Simulation summary

Formula; Space group; System; Theory; Atomic volume [Å³ per atom]; measured
CoCu3Al5; P2/m; at 4 GPa; DFT (PBEsol); 14.6; -
monoclinic NiHf3Si4; Pm, monoclinic; -; PET-OMat-S (machine-learned potential); 16.3; -
rhombohedral VCo3Li2O8; R-3m, rhombohedral; -; PET-OMat-S (machine-learned potential); 9.4; -
Sr2ZrTiO6; Amm2; at 4 GPa; DFT (PBEsol); 12.8; -
orthorhombic WTiN2; Pmm2, orthorhombic; -; DFT (PBEsol); 9.7; -
cubic perovskite AlLaO3; -; +0.8% biaxial strain in the (001) plane; r2SCAN+rVV10; 10.9; unstrained AlLaO3 (Pm-3m): volume 11.11 Å³/atom (diffraction)
tetragonal GaIn3Se4; I422, tetragonal; -; DFT (PBEsol); 25.4; -
monoclinic Pd2PtIrSi4; Pm, monoclinic; -; BLYP; 16.1; -
trigonal BiSbTe3; P3m1, trigonal; at 2 GPa; PBEsol+D3; 31.1; -
tetragonal K2SbNbO6; P4/mmm, tetragonal; -; DFT (PBEsol); 12.6; -
wurtzite CdTe; -; -; PET-MAD-S 1.6 (machine-learned potential); 35.2; CdTe (F-43m): volume 34.01 Å³/atom (diffraction)
monoclinic AlIn2N3; Cm, monoclinic; -; DFT (PBEsol); 13.7; -
2H delafossite CuAlO2; -; at 3 GPa; rigid-ion Morse (force field); 9.7; CuAlO2 (P63/mmc) at ambient pressure: volume 9.99 Å³/atom (diffraction)
trigonal CuMgSrP2; P3m1, trigonal; -; MACE-MPA-0 (machine-learned potential); 21.4; -
orthorhombic MnCd2SeTe2; Imm2, orthorhombic; -; DFT (PBEsol); 30.7; -
orthorhombic CdMgF4; Cmmm, orthorhombic; -0.5% biaxial strain in the (001) plane; PET-MAD-S 1.6 (machine-learned potential); 13.0; -
rhombohedral Sn3Pb4Se7; R-3m, rhombohedral; +1% biaxial strain in the (0001) plane; DFT-LDA; 27.0; -
hexagonal WAsI; P-6m2, hexagonal; at 2 GPa; PBE+D3(BJ); 20.2; -
trigonal AlGaAsSb; P3m1, trigonal; +1.6% uniaxial strain along [0001]; r2SCAN meta-GGA; 26.1; -
trigonal In2B5AlN8; P3m1, trigonal; -; MACE-MPA-0 (machine-learned potential); 8.6; -
monoclinic ZrHfO4; Pc, monoclinic; +1.6% uniaxial strain along [010]; DFT (PBE); 11.5; -
LiPdGaCl6; P-31c; -; r2SCAN meta-GGA; 20.1; -
hexagonal HfW3S8; P-6m2, hexagonal; -; vdW-DF-cx; 18.5; -
NbZrO4; P-4m2; -; DFT (PBE); 11.1; -
trigonal W3NbS2Se6; P3m1, trigonal; +1.2% biaxial strain in the (0001) plane; rev-vdW-DF2; 20.5; -
YNi4B; P6/mmm; +1.2% biaxial strain in the (10-10) plane; r2SCAN meta-GGA; 12.3; -
cubic PbTiO3; Pm-3m; -; PBE+U; 12.5; PbTiO3 (P4mm): volume 12.68 Å³/atom (298 K, diffraction)
orthorhombic GeSiCSn; Pmn21, orthorhombic; +2% uniaxial strain along [001]; DFT (PBEsol); 18.3; -
inverse spinel Ga2MgO4; Imma, orthorhombic; +0.75% uniaxial strain along [001]; GFN1-xTB (tight binding); 10.6; -
rhombohedral CrW4; R-3m, rhombohedral; -3% biaxial strain in the (11-20) plane; DFT (PBEsol); 14.4; -
LuBiAl2O6; P4/mmm; -; DFT (PBE); 10.4; -
Ag5BiS4; Cmc21; -; DFT (PBEsol); 20.1; -